r2SCAN meta-GGA gives KNaAg2Te2 [#164] a volume of 28.6 Å³ per atom.
rVV10 predicts that ScSeF [#12] has a volume of 18.4 Å³ per atom.
r2SCAN meta-GGA gives K2NaIrH6 [Fm-3m] a volume of 12.9 Å³ per atom.
EAM (force field) predicts that MgZrPdAg [F-43m] has a volume of 18.8 Å³ per atom.
MACE-MPA-0 (machine-learned potential) predicts that SnPb3S3Se [#160] has a volume of 27.4 Å³ per atom.
DFT (PBEsol) predicts that LaNbO4 [#14] has a volume of 14.0 Å³ per atom. When LaNbO4 (C2/c) is measured, the volume is 13.85 Å³/atom (diffraction).
MEAM (force field) gives L12 FePd3 [#221] (at 10 GPa) a volume of 13.5 Å³ per atom.
HISS predicts that CaS2 [#63] has a volume of 24.6 Å³ per atom.